1. PdZr2Se4 (Pm): DFT-r2SCAN maximum eigenvalue of the hole effective-mass tensor 2.11 m₀, hole density-of-states effective mass 0.66 m₀, separation ΔE between the top valence band and the next lower band at the hole band edge 0.18 eV, closest approach in energy of the top valence band to the next lower band around the VBM 0.17 eV
2. RaCd2As2 (P-3m1): r2SCAN+rVV10 maximum eigenvalue of the hole effective-mass tensor 1.01 m₀, separation ΔE between the top valence band and the next lower band at the hole band edge 0.16 eV, minimum CB to CB+1 separation ΔE_min around the CBM 0.12 eV, closest approach in energy of the top valence band to the next lower band around the VBM 0.06 eV, larger of the average electron and hole effective masses 0.25 m₀, contrast in directionality between electrons and holes 8.7
3. KSbTe2 (P63/mmc): DFT-HSE06 theoretical band-gap energy 1.09 eV
4. PbBi2O4 (I4/mmm): r2SCAN+rVV10 density 9.19 g/cm3, energy relative to competing phases 180 meV atom⁻¹, E_coh 3.94 eV atom⁻¹
5. CsScMo2O8 (P-3m1): DFT-HSE06 theoretical band-gap energy 5.21 eV
6. Sc7P3 (P63mc): DFT-PBEsol enthalpy of formation -1.02 eV atom⁻¹
7. NbPdAu (Imm2): DFT-PBEsol net magnetic moment μ 0.00 μB/atom
8. Ba2BiTaO6 (R-3): DFT-HSE06 theoretical minimum direct band gap 3.65 eV [measured: Ba2BiTaO6 (R-3): band gap 3.2 eV (film, 40 nm, optical absorption)]
9. RbAg2PS4 (I-42m): DFT-HSE06 theoretical minimum direct band gap 2.77 eV
10. RbCu4S3 (P4/mmm): DFT-r2SCAN volume 18.0 Å^3/atom
11. GdCo2B2C (I4/mmm): DFT-r2SCAN density 7.85 g/cm3, energy relative to competing phases 41 meV atom⁻¹, E_coh 5.96 eV atom⁻¹, DOS at the Fermi level 0.37 per eV per atom
12. Li2CrO3 (Fddd): derived from harmonic phonons (r2SCAN+U, with PBEsol+U's Born charges) C_V/V (r2SCAN+U, harmonic, T = 298 K) 3.62 MJ/(m³·K)
13. MgS (F-43m): PBEsol, Reuss's bound at 300 K Reuss-averaged bulk modulus at room temperature (PBEsol) 56.3 GPa [measured: MgS (Fm-3m): bulk modulus 78.9 GPa]
14. Al3Si5P2 (I-4m2): DFT-r2SCAN enthalpy of formation -0.22 eV atom⁻¹
15. Sc3ReC4 (Immm): r2SCAN+rVV10 net magnetic moment μ 0.00 μB/atom
16. TlTaF6 (R-3): DFT-HSE06 theoretical minimum direct band gap 6.99 eV, theoretical E_gap with SO coupling 6.70 eV, density 5.64 g/cm3, energy relative to competing phases 9 meV atom⁻¹
17. Ba2FeTaO6 (R-3m): DFT-r2SCAN enthalpy of formation -2.93 eV atom⁻¹
18. TbSc4S5 (I4/m): PBEsol with the coupling to phonons Sommerfeld coefficient 20.97 mJ/(mol K²)
19. K2MgP (P4/nmm): r2SCAN+rVV10 volume 35.0 Å^3/atom
20. LiCaN (P4/nmm): DFT-r2SCAN density 2.84 g/cm3, E_coh 3.52 eV atom⁻¹
21. TlSc5Te8 (C2/m): r2SCAN+rVV10 density 5.59 g/cm3, energy relative to competing phases 16 meV atom⁻¹, E_coh 4.43 eV atom⁻¹
22. Pd2PtH2 (I-4m2): DFT-PBEsol volume 10.3 Å^3/atom
23. Nb3TeI7 (P3m1): r2SCAN+rVV10 enthalpy of formation -0.68 eV atom⁻¹
24. Sr2MgP2 (Cmc21): r2SCAN+rVV10 volume 26.6 Å^3/atom
25. B3PS2 (R3m): r2SCAN+rVV10 enthalpy of formation -0.44 eV atom⁻¹
26. scheelite-type PbWO4 (I41/a), temperature: 300: Boltzmann equation in PET-MAD, on a structure that the potential relaxed and DFT didn't directionally averaged lattice contribution to the thermal conductivity at room temperature (MLFF + BTE) 1.35 W m-1 K-1, MLIP-BTE lattice thermal conductivity κ_L in the best-conducting direction at room temperature 1.40 W m-1 K-1, phonon thermal conductivity κ_ph in the direction where it is lowest, from the Boltzmann equation with an ML potential at room temperature 1.24 W m-1 K-1, ratio of maximum to minimum directional lattice thermal conductivity at room temperature from the Boltzmann transport equation with a machine learning interatomic potential 1.12, orientation-averaged phonon thermal conductivity at room temperature excluding phonon-isotope scattering (BTE with MLIP force constants) 1.35 W m-1 K-1, average fractional linewidth Γ/ω at room temperature from the phonon BTE with an ML potential 5.2 %
27. La4Si3 (I4/mmm): DFT-r2SCAN net magnetic moment μ 0.10 μB/atom
28. SrGa2Ge2 (P-3m1): DFT-r2SCAN enthalpy of formation -0.39 eV atom⁻¹
29. LiGeSb (F-43m): DFT-r2SCAN width of the transparency window above the lowest plasmon 0.26 eV, photon-energy span of the hyperbolic band 0.00 eV, C*_ab 0.00, color coordinate L* 97, a* 0.00, b* 0.00
30. Cs2TlBiCl6 (Fm-3m): DFT-r2SCAN electronic dielectric constant 3.64
31. Au3NbTe4 (P-43m), temperature: 300: derived from AMSET without the carriers' screening of phonons (r2SCAN's bands fitted to HSE06's, with spin-orbit coupling), and from the phonons' Boltzmann equation (r2SCAN) peak n-type ZT at room temperature with the calculated lattice thermal conductivity 0.45
32. LiAlSi3O8 (C2): DFT-r2SCAN net magnetic moment μ 0.00 μB/atom